DFT results

O2 Ti1 [P3₁21] / PBEsol / calculated energy band gap 3.46 eV; vs lab value: O2 Ti1 (phase not stated): band gap = 3.0 eV (298 K)
La5AgS8 [I-4], -0.8% biaxial strain in the (100) plane / MACE-MPA-0 (machine-learned potential) / atomic volume 23.5 Å³ per atom
L12 Fe₃Ga [Pm3̄m], +2% uniaxial strain along [110], other dimensions held / MACE-MPA-0 (machine-learned potential) / strain energy 3.442 meV atom⁻¹ / axial stress under uniaxial loading (tensile positive) 4.369 GPa
I3 Np1 [P6₃/m] / PBEsol (remark: not the ground state; without LO-TO splitting) / top zone-centre optical mode 116 1/cm
Xe [Im3̄m] / HISS+SOC / calculated direct gap E_g,dir 7.382 eV; vs lab value: Xe (Fm-3m): band gap = 9.3 eV (6 K, Wannier fit to the exciton series in reflectivity)
Bi1 Cs1 H1 In1 [P3m1], -2% biaxial strain in the (0001) plane / PBEsol / atomic volume 31.5 Å³ per atom
argutite (GeO₂), +1% uniaxial strain along [100], other dimensions held / PBEsol / strain energy 0.654 meV atom⁻¹ / axial stress under uniaxial loading (tensile positive) 2.849 GPa
As1 Ni5 Ti1 [P4/mmm] / HSE06 (remark: doubtful: it includes the strain energy of another functional's geometry) / enthalpy of formation -0.36 eV per atom